Computed values

| formula | space group | theory | remark | result | measured |
|---|---|---|---|---|---|
| Sn4SSe2Te | #160 | DFT (r2SCAN) | - | density 5.803 g/cm³; mean distance to the nearest neighbour 2.899 Å; lattice constant a 4.268 Å; lattice constant c 43.13 Å; mean distance from the Sn site to its first shell of neighbours 3.048 Å | - |
| Sb2S3 | Fdd2 | hybrid DFT (HSE06) | - | density 3.640 g/cm³; mean distance to the nearest neighbour 2.494 Å; lattice constant a 11.91 Å; lattice constant b 13.63 Å; mean distance from the S site to its first shell of neighbours 2.992 Å | Sb2S3 (Pnma): density = 4.6 g/cm³ (293 K) |
| ReIr5 | Cmmm | DFT (r2SCAN) | - | density 22.26 g/cm³; mean distance to the nearest neighbour 2.679 Å; mean distance from Re to its 12 nearest neighbours 2.700 Å | - |
| WHfNbO6 | #149 | DFT-PBEsol | - | density 8.922 g/cm³; lattice constant a 5.170 Å; lattice constant c 4.432 Å; mean distance from the Nb site to its 6 nearest neighbours 2.059 Å | - |
| Mg2ScTi3C2Sn2 | Fmmm | DFT (r2SCAN) | - | density 5.107 g/cm³; mean distance to the nearest neighbour 2.334 Å; lattice constant a 8.530 Å; lattice constant b 8.673 Å; lattice constant c 8.766 Å; mean distance from Sc to its 2 nearest neighbours 2.248 Å | - |
| AuBe | P213 | DFT (r2SCAN) | - | density 13.30 g/cm³; mean distance to the nearest neighbour 2.497 Å; lattice constant a 4.686 Å; mean distance from the Be site to its 7 nearest neighbours 2.508 Å | a = 4.668 Å (cubic FeSi-type B20, 300 K, powder X-ray diffraction) |
| Ti2Nb4Ni5Ru | #107 | DFT (r2SCAN) | - | density 8.482 g/cm³; mean distance to the nearest neighbour 2.601 Å; lattice constant a 4.000 Å; lattice constant c 21.09 Å; mean distance from Ru to its 14 nearest neighbours 2.820 Å; mean distance from Ni to its 14 nearest neighbours 2.836 Å | - |
| MnPt3Ga2 | #164 | DFT (r2SCAN) | not the ground state | density 14.40 g/cm³; mean distance to the nearest neighbour 2.591 Å; lattice constant a 4.345 Å; lattice constant c 5.497 Å; mean distance from the Pt site to its 14 nearest neighbours 2.905 Å | - |